Calculated properties

At the r2SCAN+rVV10 level, a neutral S vacancy (site 1 of 2) in WSSe in P-6m2 (48-atom cell) shows a computed width of the largest electronic gap close to EF of 0.429 eV and a computed ε(lowest unoccupied) − ε(highest occupied) of 0.429 eV. As measured, WSSe (P3m1) has an optical gap of 1.84 eV (film, 1 layer, photoluminescence band centre).
At the HSE06@PBE level, MoSSe in Pnma shows a computed width of the largest electronic gap close to EF of 1.347 eV and a computed ε(lowest unoccupied) − ε(highest occupied) of 1.347 eV. Experiment gives MoSSe (P3m1) an optical gap of 1.78 eV (film, 1 layer, 0 K, photoluminescence of the neutral exciton).
According to HSEsol, a cerium atom occupying an yttrium lattice site in AlIn2YO6 in No. 146 (14.3% Ce) has a computed width of the largest electronic gap close to EF of 3.074 eV, a total magnetic moment per cell of 1 Bohr magnetons and a largest on-site spin moment of 0.910 Bohr magnetons.
At the optB88-vdW level, a neutral selenium vacancy defect (site 6 of 6) in MoW3S2Se6 in No. 156 (36-atom cell) shows a computed width of the largest electronic gap close to EF of 0.327 eV and a computed ε(lowest unoccupied) − ε(highest occupied) of 0.327 eV.
According to HSE06@PBE, a sheet of GaSe has a computed width of the largest electronic gap close to EF of 2.811 eV and a computed ε(lowest unoccupied) − ε(highest occupied) of 2.811 eV.
According to GGA-PBEsol, a chlorine atom occupying a sulfur lattice site (next to 3 Sc) in a sheet of Sc2Ge2S5 (1 in 20) (remark: doubtful: the moment doesn't fit the electron count, so bands are partly filled on this k-mesh) has a computed width of the largest electronic gap close to EF of 0.784 eV and a computed ε(lowest unoccupied) − ε(highest occupied) of 0.000 eV.
At the PBE0@PBE level, a neutral tin-on-germanium antisite in SnMg2GeO6 in No. 146 (40-atom cell) shows a computed width of the largest electronic gap close to EF of 5.341 eV and a computed ε(lowest unoccupied) − ε(highest occupied) of 5.341 eV.
At the PBE+D3 level, alpha-quartz SiO2 in No. 154 shows a computed width of the largest electronic gap close to EF of 6.112 eV and a computed ε(lowest unoccupied) − ε(highest occupied) of 6.112 eV. As measured, SiO2 (P3221) has a band gap of 9.0 eV (quartz, approximate).
According to HSE03, a neutral yttrium vacancy defect in InScY2N4 in No. 139 (32-atom cell) (remark: doubtful) has a computed width of the largest electronic gap close to EF of 0.214 eV and a total magnetic moment per cell of 3 Bohr magnetons.
According to revPBE+D3(BJ), GeSi3O8 in No. 65 has a computed width of the largest electronic gap close to EF of 3.881 eV and a computed ε(lowest unoccupied) − ε(highest occupied) of 3.881 eV.
According to HSE, a phosphorus atom occupying an oxygen lattice site in rhombohedral FeBiO3 (1 in 18) has a computed width of the largest electronic gap close to EF of 0.798 eV, a computed ε(lowest unoccupied) − ε(highest occupied) of 0.148 eV, a total magnetic moment per cell of 1 Bohr magnetons and a largest on-site spin moment of 3.928 Bohr magnetons.
According to HSE03, a cobalt atom occupying an aluminum lattice site in Al3GaMg2O8 in No. 166 (1 in 6) has a computed width of the largest electronic gap close to EF of 4.401 eV and a computed ε(lowest unoccupied) − ε(highest occupied) of 4.401 eV.
At the HSE level, a tin atom occupying a manganese lattice site in AlMnO3 in No. 2 (1 in 6) (remark: doubtful) shows a computed width of the largest electronic gap close to EF of 1.861 eV.
At the HSE06@PBE level, a neutral oxygen vacancy defect (next to 2 Ge and 1 Si) in SiGeO4 in No. 65 (24-atom cell) shows a computed width of the largest electronic gap close to EF of 2.942 eV and a computed ε(lowest unoccupied) − ε(highest occupied) of 2.942 eV.
At the HSE06@PBE level, SrBaF2I2 in No. 74 shows a computed width of the largest electronic gap close to EF of 5.229 eV and a computed ε(lowest unoccupied) − ε(highest occupied) of 5.229 eV.
At the HSEsol level, a titanium atom occupying an antimony lattice site (site 1 of 2) in hexagonal GeSb4Te7 (25% Ti) (remark: doubtful: the step to a band edge, which was taken from another method's bands, may not hold here) shows a computed width of the largest electronic gap close to EF of 0.328 eV and a computed ε(lowest unoccupied) − ε(highest occupied) of 0.328 eV. When GeSb4Te7 (amorphous) is measured, the optical gap is 0.5 eV (film, optical transmission).
At the r2SCAN+rVV10 level, a hafnium atom occupying a zirconium lattice site in cubic perovskite ZrBaO3 (1 in 8) shows a computed width of the largest electronic gap close to EF of 3.773 eV and a computed ε(lowest unoccupied) − ε(highest occupied) of 3.773 eV. As measured, undoped ZrBaO3 (cubic perovskite, Pm-3m) has a band gap of 5.33 eV.
At the GGA-PBEsol level, a neutral P-on-As antisite in In3P2As in I-4m2 (30-atom cell) shows a computed width of the largest electronic gap close to EF of 0.254 eV and a computed ε(lowest unoccupied) − ε(highest occupied) of 0.254 eV.
According to GGA-PBE, a bismuth atom occupying a sulfur lattice site (site 4 of 5) in a sheet of MoW2S5Se (1 in 15) has a computed width of the largest electronic gap close to EF of 1.306 eV and a computed ε(lowest unoccupied) − ε(highest occupied) of 0.091 eV.
At the B3LYP level, a neutral selenium vacancy defect (3-fold site) in HAlSe2 in No. 62 (32-atom cell) shows a computed width of the largest electronic gap close to EF of 3.535 eV and a computed ε(lowest unoccupied) − ε(highest occupied) of 3.535 eV.
According to SCAN, an arsenic atom occupying a germanium lattice site (site 2 of 3) in GeSi3 in No. 146 (1 in 6) has a computed width of the largest electronic gap close to EF of 0.496 eV and a computed ε(lowest unoccupied) − ε(highest occupied) of 0.000 eV.
According to HSE, Zn3Mg3S5Se in No. 156 has a computed width of the largest electronic gap close to EF of 3.053 eV and a computed ε(lowest unoccupied) − ε(highest occupied) of 3.053 eV.
At the HSE06@PBE level, a neutral oxygen interstitial in AlBN2 in No. 156 (under -1.6% of biaxial strain in the (0001) plane, 36-atom cell) shows a computed width of the largest electronic gap close to EF of 5.486 eV and a computed ε(lowest unoccupied) − ε(highest occupied) of 5.486 eV.
At the r2SCANh level, a nitrogen atom occupying an oxygen lattice site in Sc2O3 in No. 167 (1 in 24) shows a computed width of the largest electronic gap close to EF of 2.486 eV, a computed ε(lowest unoccupied) − ε(highest occupied) of 2.467 eV, a total magnetic moment per cell of 1 Bohr magnetons and a largest on-site spin moment of 0.674 Bohr magnetons. Experiment gives undoped Sc2O3 (cubic, Ia-3) a band gap of 6.0 eV.
At the HSE06@PBE level, a nitrogen atom occupying an oxygen lattice site (site 4 of 6) in YLa3O6 in No. 156 (1 in 18) shows a computed width of the largest electronic gap close to EF of 2.929 eV, a computed ε(lowest unoccupied) − ε(highest occupied) of 1.931 eV, a total magnetic moment per cell of 1 Bohr magnetons and a largest on-site spin moment of 0.234 Bohr magnetons.
At the GLLB-SC level, Br substituting for Cl (next to 1 Mg and 2 Zn) in a sheet of Mg2ZnCl6 (1 in 18) shows a computed width of the largest electronic gap close to EF of 7.141 eV and a computed ε(lowest unoccupied) − ε(highest occupied) of 7.141 eV.
According to HSE, Fe substituting for Zn (site 3 of 4) in MgZnSSe in P3m1 (25% Fe) has a computed width of the largest electronic gap close to EF of 0.430 eV, a computed ε(lowest unoccupied) − ε(highest occupied) of 0.000 eV, a total magnetic moment per cell of 4 Bohr magnetons and a largest on-site spin moment of 3.556 Bohr magnetons.
At the PBE+D3 level, MgS in No. 186 shows a computed width of the largest electronic gap close to EF of 3.305 eV and a computed ε(lowest unoccupied) − ε(highest occupied) of 3.305 eV.
At the PBE+D4 level, a neutral oxygen vacancy defect (next to 2 Cd and 4 Mg) in ZnCdMg2O4 in No. 123 (32-atom cell) shows a computed width of the largest electronic gap close to EF of 1.273 eV and a computed ε(lowest unoccupied) − ε(highest occupied) of 1.273 eV.
According to r2SCAN0, a neutral tellurium interstitial in Ge2Sc2Te5 in No. 164 (36-atom cell) (remark: doubtful) has a computed width of the largest electronic gap close to EF of 0.971 eV, a total magnetic moment per cell of 2 Bohr magnetons and a largest on-site spin moment of 0.677 Bohr magnetons.
At the HSE level, MgZnSe2 in R3m shows a computed width of the largest electronic gap close to EF of 2.769 eV and a computed ε(lowest unoccupied) − ε(highest occupied) of 2.769 eV.
At the HSE03 level, LiInO2 in I41/amd shows a computed width of the largest electronic gap close to EF of 3.145 eV and a computed ε(lowest unoccupied) − ε(highest occupied) of 3.145 eV. Experimentally, it has an optical gap of 4.0 eV (from a Tauc plot, at an unstated temperature, by diffuse reflectance, on a powder).